Crystal & Space group & System & observed & Method & Remark & Result \\
\hline
Ge1 Si7 Sn2 & Cm, monoclinic & - & - & HSE06@PBE & - & computed min. direct gap 1.126 eV \\
Ba2 Hf3 O9 Sr1 & Amm2, orthorhombic & in the Ba$_2$SrTi$_3$O$_9$ lattice & - & PBE & doubtful & orientationally averaged effective hole mass (harmonic average) 1.197 m_e \\
In & Im$\bar{3}$m, cubic & - & - & PBE & - & density of electronic states g(E) within roughly 0.2 eV on either side of the Fermi level 0.484 states/eV per atom; average Fermi velocity 14.20 10⁵ m/s \\
SnGe & P63mc & +1.2% uniaxial strain along [0001] & - & PBEsol & - & unit-cell edge length a 4.303 Å; unit cell dimension c 7.172 Å; mass per unit volume 5.526 g cm⁻³; nearest-neighbor distance averaged over all atoms 2.647 Å; d$_{min}$(Sn–first shell) 2.647 Å; first-shell Sn bond distance (max.) 2.673 Å \\
Fe1 Se1 & - & isolated sheet, uniaxial strain of +1% parallel to the shortest primitive vector & - & r²SCAN & doubtful & density of electronic states g(E) within roughly 0.2 eV on either side of the Fermi level 0.667 states/eV per atom \\
Cl2 Cu1 & - & isolated sheet, -3% in-plane uniaxial strain perpendicular to the shortest lattice vector & - & WC & doubtful & net magnetic moment μ 0.0 μ_B/atom \\
Ga1 Lu1 O3 & R$\bar{3}$, rhombohedral & - & - & PBEsol & - & G$_{Hill}$ 66.65 GPa; Hill-averaged Young's modulus 178.4 GPa; elastic constant C$_{11}$ 304.4 GPa; elastic constant C$_{12}$ 165.0 GPa; elastic constant C$_{13}$ 116.7 GPa; elastic constant C$_{33}$ 264.6 GPa \\
K2S & Fm-3m & - & - & LDA & without LO-TO splitting & highest optical phonon frequency at Γ 185 cm-1 \\
Co2 Ge2 K2 O7 & Ama2, orthorhombic & - & - & PBE+U & - & computed gap between occupied and unoccupied bands at the sampled k-points (may overestimate the band gap, reported as 0 below 0.1 eV) 2.33 eV \\
K2TaNbO6 & P4mm & -1% biaxial strain in the (001) plane & - & PBE & - & volume 13 A^3/atom \\
cristobalite-type BAsO$_4$ & - & (001) plane strained biaxially by -1.5% & - & PBE+D3(BJ) & - & computed min. direct gap 4.659 eV \\
As1 K1 Mn1 O4 & Pna2$_1$, orthorhombic & - & - & PBE+U & - & volume 17 A^3/atom \\
Co1 Ga1 Tb1 & Pnma, orthorhombic & - & - & PBE & - & enthalpy of formation -0.5 eV per atom \\
Co3 Rh1 Ru4 & Pmm2, orthorhombic & (001) plane strained biaxially by -2% & - & PBEsol & - & computed E$_{gap}$ 0.0 eV \\
C1 Hf1 N2 Ti2 & P3m1, trigonal & - & - & PBEsol & - & enthalpy of formation -1.6 eV per atom \\
Nb3 Sb4 Ta1 & Pmm2, orthorhombic & - & - & r²SCAN & - & volume 21 A^3/atom \\
NiFeO3 & R32 & - & - & PBE & - & volume 9 A^3/atom \\
Hf1 S3 & - & isolated sheet, biaxially strained in plane by +1.6% & - & HSE06 & - & computed E$_{gap}$ 2.1 eV \\
ZrSn3S8 & R-3m & -2% uniaxial strain along [0001] & - & RPBE & - & volume 25 A^3/atom \\
Pb2Bi2Se5 & P-3m1 & - & - & HSE06 & - & computed min. direct gap 0.851 eV \\
MgCd2HgTe4 & Cm & -1.2% uniaxial strain along [001] & - & PBEsol & - & unit-cell edge length a 15.24 Å; b 4.612 Å; unit cell dimension c 7.811 Å; mass per unit volume 5.907 g cm⁻³; nearest-neighbor distance averaged over all atoms 2.790 Å; d$_{min}$(Te–first shell) 2.779 Å \\
Al1 Ga1 In1 P3 & Imm2, orthorhombic & (001) plane strained biaxially by +2% & - & PBEsol & - & computed min. direct gap 1.312 eV \\
B2 NiAl & Pm-3m & - & melting point = 1682 °C, or 1955 K (B2, DTA) & r²SCAN & - & density of electronic states g(E) within roughly 0.2 eV on either side of the Fermi level 0.396 states/eV per atom; average Fermi velocity 7.630 10⁵ m/s; melting point 2046 K \\
Ga8Te2Se5S & P3m1 & - & - & HSE06@PBE & - & computed min. direct gap 1.020 eV \\
Bi1 Li3 & P6$_3$/mmc, hexagonal & +2.4% strain along the [11$\bar{2}$0] axis, no transverse cell relaxation & - & PBEsol & doubtful & average high-frequency dielectric constant 10.20 \\
GaInY2N4 & P2/m & - & - & LDA & - & G$_{Hill}$ 71.65 GPa; Hill-averaged Young's modulus 190.2 GPa; Poisson's ratio (Hill) 0.327; speed of sound (longitudinal, polycrystalline) 6.330 km s⁻¹; transverse elastic wave velocity in the polycrystal 3.207 km s⁻¹ \\
Cr1 La3 O6 & Cmc2$_1$, orthorhombic & - & - & PBE+U & - & enthalpy of formation -3.4 eV per atom \\
Mn1 S1 & I$\bar{4}$m2, tetragonal & - & Mn1 S1 (α, Fm-3m): ordered moment = 5 μB (for Mn, 4.2 K) & r²SCAN+rVV10 & - & maximum local spin moment 4.244 μB \\
2H-AgInO2 & P63/mmc & - & AgInO2 (R-3m): volume = 14.63 Å³/atom (diffraction) & PBE & - & volume 15 A^3/atom \\
La1 Lu1 Mg1 Se4 & I4mm, tetragonal & - & - & r²SCAN+rVV10 & - & orientationally averaged effective hole mass (harmonic average) 0.621 m_e \\
F3 Ni1 O9 V5 & Cm, monoclinic & - & - & r²SCAN & - & net magnetic moment μ 0.4 μ_B/atom \\
Mo1 Te8 W3 & P$\bar{6}$m2, hexagonal & - & - & PBEsol & doubtful: it includes the strain energy of another functional's geometry & enthalpy of formation -0.1 eV per atom \\